{"formula": "4H-Au", "sg": "P63/mmc", "case": "+0.75% uniaxial strain along [0001]", "xc": "TPSS", "mean Fermi velocity ⟨vF⟩ [10⁵ m/s]": 13.16}
{"formula": "rock salt tin antimonide", "xc": "PET-OMat-S (machine-learned potential)", "Hill-averaged shear modulus GH [GPa]": 25.29, "isotropic Young's modulus in the Voigt–Reuss–Hill (VRH) scheme [GPa]": 64.56, "elastic tensor component C11 [GPa]": 123.9, "elastic tensor component C12 [GPa]": 10.25, "elastic tensor component C44 [GPa]": 13.67, "νH": 0.277}
{"formula": "carbon", "sg": "Fd-3m", "xc": "LDA (VWN)", "theoretical energy gap [eV]": 4.10, "measured": "band gap = 5.45 eV (diamond, 298 K)"}
{"formula": "CoZnO2", "sg": "Cm", "case": "(001)-plane biaxial strain: -0.75%", "xc": "DFT (PBEsol)", "maximum first-shell O–neighbour separation r_max [Å]": 1.982, "relative change in the (001) interplanar spacing [%]": 0.701}
{"formula": "Sn3Ge5S4Se4", "case": "sheet", "xc": "DFT (PBEsol)", "average electron effective mass [m_0]": 0.17}
{"formula": "CdGeCS", "sg": "Pmm2", "case": "lattice parameters set to ZnGeCS values", "xc": "PET-MAD-S 1.6 (machine-learned potential)", "lowest optical-branch frequency at the BZ center (negative for an imaginary mode) [cm⁻¹]": 86.94}
{"formula": "HfSn3S7Se", "case": "freestanding sheet", "xc": "PET-OMat-S (machine-learned potential)", "average in-plane Young's modulus Y2D [N/m]": 58.39}
{"formula": "HfWN2", "sg": "P-6m2", "xc": "DFT (PBEsol)", "formation energy per atom [eV/atom]": -1.00}
{"formula": "TaNbCN", "sg": "P3m1", "case": "+1% [1-100] uniaxial strain, lateral dimensions fixed", "xc": "DFT (PBE)", "⟨dNN⟩ [Å]": 2.251, "smallest first-neighbour distance of carbon [Å]": 2.245, "maximum first-shell C–neighbour separation r_max [Å]": 2.255}
{"formula": "ScTlSeTe", "sg": "R3m", "xc": "MACE-MPA-0 (machine-learned potential)", "remark": "without LO-TO splitting", "highest phonon wavenumber at q = 0 (without LO–TO splitting) [cm⁻¹]": 219}
{"formula": "SiC3", "sg": "P-4m2", "case": "(001)-plane biaxial strain: +1.5%", "xc": "DFT (PBEsol)", "lowest optical-branch frequency at the BZ center (negative for an imaginary mode) [cm⁻¹]": 468.4, "average high-frequency dielectric constant": 7.182, "directionally averaged long-wavelength refractive index": 2.680}
{"formula": "FeNi2", "sg": "Cmmm", "xc": "DFT (PBEsol)", "density of states within about 0.2 eV of the Fermi energy [states/eV per atom]": 0.846, "near-EF spin polarization [%]": -62.23, "maximum site-projected spin moment [μ_B]": 2.780}
{"formula": "Ru2CoNiAl4", "sg": "Cmmm", "case": "-2% biaxial strain in the (001) plane", "xc": "DFT-LDA", "density of states within about 0.2 eV of the Fermi energy [states/eV per atom]": 0.493}
{"formula": "WTeMo2O12", "sg": "P4", "case": "(100)-plane biaxial strain: -0.75%", "xc": "B3LYP", "theoretical minimum direct energy gap [eV]": 2.250}
{"formula": "ordered Zn2Ge0.5Si0.5O4", "sg": "P3m1", "xc": "AM05", "average volume per atom [A^3/atom]": 11.0}
{"formula": "ordered NaAgSe0.25S0.25Te0.5", "sg": "I4mm", "case": "(001)-plane biaxial strain: +2.4%", "xc": "DFT (r2SCAN)", "relative change in the (001) interplanar spacing [%]": -2.083}
{"formula": "ZnSiN2", "sg": "P3m1", "xc": "PBE+D3(BJ)", "elastic tensor component C13 [GPa]": 88.01, "elastic tensor component C33 [GPa]": 401.5, "elastic tensor component C44 [GPa]": 72.53, "νH": 0.278, "polycrystalline longitudinal sound velocity [km s⁻¹]": 7.967, "isotropic aggregate VS [km s⁻¹]": 4.418}
{"formula": "wurtzite gallium monoarsenide", "case": "ε_[0001] = +1.5%, uniaxial", "xc": "MACE-MPA-0+D3(BJ) (machine-learned potential)", "average volume per atom [A^3/atom]": 23.1, "measured": "unstrained GaAs (F-43m): volume = 22.59 Å³/atom (diffraction)"}
{"formula": "B3 beryllium selenide", "xc": "DFT (r2SCAN)", "unit-cell parameter a [Å]": 5.167, "density [g/cc]": 4.236, "⟨dNN⟩ [Å]": 2.237, "minimum nearest-neighbour distance for Be [Å]": 2.237, "measured": "a = 5.139 Å (sphalerite, 298 K), density = 4.315 g/cm³ (sphalerite)"}
{"formula": "Cd2HgZnS4", "sg": "P3m1", "case": "P3m1 order with 10% unlike pairs", "xc": "Stillinger-Weber (force field)", "relative energy vs. the P3m1 ordering with 20% heteroatomic pairs [meV atom⁻¹]": 0.567}
{"formula": "ordered In0.8Al0.2P", "sg": "Imm2", "case": "under 6 GPa", "xc": "GLLB-SC", "hole effective mass mh* harmonically averaged over directions [m_0]": 0.264}
{"formula": "B3NP2", "sg": "Imm2", "case": "(100)-plane biaxial strain: +2%", "xc": "GLLB-SC", "average electron effective mass [m_0]": 0.37}
{"formula": "Fe7Ni", "sg": "C2/m", "case": "ε_[100] = +0.8%, uniaxial", "xc": "EAM (force field)", "strain-induced change in total energy [meV atom⁻¹]": 0.767, "uniaxial tensile stress (negative in compression) [GPa]": 2.634}
{"formula": "YSc6AlN8", "sg": "Pmm2", "case": "+3% shear deformation between [001] and [100]", "xc": "MACE-MPA-0 (machine-learned potential)", "strain-induced change in total energy [meV atom⁻¹]": 3.803, "shear stress [GPa]": 3.518}
{"formula": "SiGeO4", "sg": "Cmmm", "case": "-1.5% biaxial strain in the (001) plane", "xc": "PET-MAD-S 1.6+D3(BJ) (machine-learned potential)", "average volume per atom [A^3/atom]": 8.3}
{"formula": "CoWP", "sg": "Pnma", "case": "(001)-plane biaxial strain: +1%, cell clamped out of plane", "xc": "DFT (PBE)", "⟨dNN⟩ [Å]": 2.263, "smallest first-neighbour distance of phosphorus [Å]": 2.202, "maximum first-shell P–neighbour separation r_max [Å]": 2.640}
{"formula": "C15 SrPd2", "sg": "Fd-3m", "case": "on the lattice of SrRh2", "xc": "DFT (PBEsol)", "density of states within about 0.2 eV of the Fermi energy [states/eV per atom]": 0.482}
{"formula": "ordered Nb0.5Ta0.5Si", "sg": "P4/mmm", "xc": "DFT (r2SCAN)", "density of states within about 0.2 eV of the Fermi energy [states/eV per atom]": 0.586, "mean Fermi velocity ⟨vF⟩ [10⁵ m/s]": 5.956, "Hill-averaged shear modulus GH [GPa]": 73.47, "isotropic Young's modulus in the Voigt–Reuss–Hill (VRH) scheme [GPa]": 191.5, "elastic tensor component C11 [GPa]": 257.1, "elastic tensor component C12 [GPa]": 180.2}
{"formula": "Cd2LiGe", "sg": "F-43m", "xc": "MS2", "average volume per atom [A^3/atom]": 18.9}
{"formula": "ordered In2S0.5Se0.5Te2", "sg": "C2/m", "xc": "PBE+D3(BJ)", "density [g/cc]": 6.461, "⟨dNN⟩ [Å]": 2.879, "unit-cell parameter a [Å]": 18.72, "lattice parameter b [Å]": 4.155, "lattice parameter c [Å]": 7.199, "conventional-cell β [deg]": 97.36}
{"formula": "LaBrCl2", "sg": "Pm", "case": "+3% [100] uniaxial strain, lateral dimensions fixed", "xc": "DFT (PBE)", "strain-induced change in total energy [meV atom⁻¹]": 3.116, "uniaxial tensile stress (negative in compression) [GPa]": 1.100}
{"formula": "Sn3As4", "sg": "P-43m", "xc": "DFT (PBEsol)", "theoretical energy gap [eV]": 0.31}